{"compound": "O", "space_group": "P42/mnm", "method": "LDA", "computed band-gap energy [eV]": 1.0}
{"compound": "Zn7Ta", "space_group": "Fm-3m", "system": "-1.5% uniaxial strain along [111]", "method": "HSE06", "computed band-gap energy [eV]": 0.0}
{"compound": "RhPbNaH6", "space_group": "F-43m", "method": "PBEsol", "computed band-gap energy [eV]": 1.6}
{"compound": "AgCa2LiCl6", "space_group": "R3", "system": "+2% biaxial strain in the (0001) plane", "method": "PBEsol", "computed band-gap energy [eV]": 3.6}
{"compound": "thiourea (CH4N2S)", "space_group": "Pnma", "method": "r²SCAN+D3(BJ)", "computed band-gap energy [eV]": 3.7}
{"compound": "CrNa3I6", "space_group": "P-31c", "method": "LDA", "computed band-gap energy [eV]": 1.2}
{"compound": "Ti2Si5C7", "space_group": "R3m", "method": "GFN1-xTB (tight binding)", "computed band-gap energy [eV]": 0.5}
{"compound": "GaScY2N4", "space_group": "Pmm2", "method": "HSEsol", "computed band-gap energy [eV]": 1.5}
{"compound": "Cd4Te2SSe", "space_group": "Cm", "method": "GW (G0W0 from HSE06)", "computed band-gap energy [eV]": 1.6}
{"compound": "W5Ge3", "space_group": "I4/mcm", "system": "+1.5% shear strain between [100] and [001]", "method": "PBEsol", "computed band-gap energy [eV]": 0.0}
{"compound": "GaCuO2", "space_group": "Pna21", "method": "HSE06", "computed band-gap energy [eV]": 1.1, "experimental value": "band gap = 1.47 eV (powder, diffuse reflectance absorption edge)"}
{"compound": "SnNa2Cl4I2", "space_group": "I4/mmm", "method": "PBEsol", "computed band-gap energy [eV]": 1.5}
{"compound": "C6H8N2", "space_group": "P21/c", "system": "at 6 GPa", "method": "evGW0@r²SCAN", "computed band-gap energy [eV]": 4.9}
{"compound": "BiAuPbSe3", "space_group": "P21/m", "method": "r2SCAN", "computed band-gap energy [eV]": 0.0}
{"compound": "CH4N2Te", "space_group": "P21/c", "method": "SCAN0", "computed band-gap energy [eV]": 5.0}
{"compound": "Sc2Ga4AlInO12", "space_group": "C2", "method": "HSE06", "computed band-gap energy [eV]": 4.5}
{"compound": "Ag5MgSr", "space_group": "I-4m2", "system": "+0.5% biaxial strain in the (001) plane", "method": "HSE06", "computed band-gap energy [eV]": 0.0}
{"compound": "H8TiN2F6", "space_group": "P-3m1", "system": "at 3 GPa", "method": "rev-vdW-DF2", "computed band-gap energy [eV]": 4.9}
{"compound": "C7H4I2Se", "space_group": "P21/m", "system": "on the lattice of C7H4Br2Se", "method": "HSE06+D3(BJ)", "computed band-gap energy [eV]": 1.3}
{"compound": "MgAl2S4", "space_group": "R-3m", "method": "HSEsol", "computed band-gap energy [eV]": 2.9, "experimental value": "MgAl2S4 (Pnma): band gap = 4.14 eV (single crystal, 300 K, optical energy gap)"}
{"compound": "PbPdCl6", "space_group": "R-3m", "method": "HSEsol", "computed band-gap energy [eV]": 1.5}
{"compound": "ZnCd2Se3", "space_group": "P3m1", "system": "on the lattice of Cd2ZnS3", "method": "HSE06", "computed band-gap energy [eV]": 1.9, "experimental value": "unstrained ZnCd2Se3 (alloy, P63mc): band gap = 1.99 eV (295 K, photoluminescence)"}
{"compound": "4H-GeC", "space_group": "P63mc", "method": "HSE06", "computed band-gap energy [eV]": 3.0}
{"compound": "Hg3SSe2", "space_group": "P3m1", "method": "HSE06", "computed band-gap energy [eV]": 0.0}